DFT results

Rh2Cu3 (R-3m) by HSE -> computed energy gap 0.00 eV
Zn5FeY (No. 123) by r²SCAN (remark: not the ground state) -> computed energy gap 0.00 eV
MgGaZn2 (No. 51), -1% uniaxial strain along [001] by HSE -> computed energy gap 0.00 eV
V2U (No. 227), +4.5% uniaxial strain along [001], other dimensions held by r²SCAN -> computed energy gap 0.00 eV
ZrAu2K2Te4 (No. 3), C222 order with 50% unlike pairs by B1WC -> computed energy gap 1.45 eV
Co6HfGe6 (No. 191), +0.8% biaxial strain in the (10-10) plane by r2SCAN+rVV10 -> computed energy gap 0.00 eV
PtV2Ge4 (R-3m), on the lattice of PtNi2Ge4 by HISS -> computed energy gap 0.00 eV
KGaGeO4 (I-4), I-4 order with 33% unlike pairs by CAM-B3LYP -> computed energy gap 7.16 eV
RhCaO6Br (No. 149), +1.2% biaxial strain in the (0001) plane by HSE -> computed energy gap 2.50 eV
Cu4AuLa (No. 216) by MGGAC -> computed energy gap 0.00 eV
Al3Rh5 (No. 65), +2% biaxial strain in the (010) plane, other dimensions held by HSE -> computed energy gap 0.00 eV
Ca4PtAg (C2/c) by vdW-DF -> computed energy gap 0.00 eV
K2NaYCl6 (R-3), +3% biaxial strain in the (0001) plane by DFT-LDA -> computed energy gap 4.88 eV
Sn2NbTa3S12 (No. 1) by DFT-LDA -> computed energy gap 0.51 eV
Zn2MgCaSe4 (No. 44) by HSE (remark: doubtful: a label or description may not fit the structure that was computed) -> computed energy gap 2.65 eV
NbScO4 (No. 65), +1.6% uniaxial strain along [100] by HSE -> computed energy gap 3.56 eV [lab value: unstrained NbScO4 (monoclinic wolframite-type, P2/c): band gap 4.8 eV (powder, UV-vis diffuse reflectance)]
RhCdTe (No. 216) by HSE -> computed energy gap 0.00 eV
Zn2Ir4TiHf (No. 123), P4/mmm order with 33% unlike pairs by r²SCAN -> computed energy gap 0.00 eV
Ni2HfY (No. 123) by GGA-PBEsol -> computed energy gap 0.00 eV
BeMg3N2O (No. 123) by HSE -> computed energy gap 2.35 eV
LuCa3NP2 (No. 71) by r2SCAN+rVV10 -> computed energy gap 0.72 eV
Al4Ir3Co2 (No. 47) by PBEsol+DMFT -> computed energy gap 0.00 eV
HgN2 (No. 12) by HSE -> computed energy gap 1.04 eV
Co2GdGe2 (No. 139) by GGA-PBEsol (remark: not the ground state) -> computed energy gap 0.00 eV
NiAg5 (Cmmm) by r2SCAN+rVV10 -> computed energy gap 0.00 eV
NpSi (No. 11) by HSE -> computed energy gap 0.00 eV
Al4NiCoPt2 (No. 99) by HSE12 -> computed energy gap 0.00 eV
NiPt2Zr3Ge3 (No. 156), -0.5% biaxial strain in the (11-20) plane by HSE -> computed energy gap 1.15 eV
GaCd2LiS4 (No. 82), +3% biaxial strain in the (001) plane by HSE -> computed energy gap 2.79 eV
L12 Ir3Ti (No. 221), at 4 GPa by GGA-PBEsol -> computed energy gap 0.00 eV
A-type Y2O3 (P-3m1), -2% uniaxial strain along [11-20] by HSE -> computed energy gap 5.78 eV [lab value: unstrained Y2O3 (Ia-3): band gap 5.6 eV (approximate value)]
RuGe2 (No. 140) by HSE -> computed energy gap 0.00 eV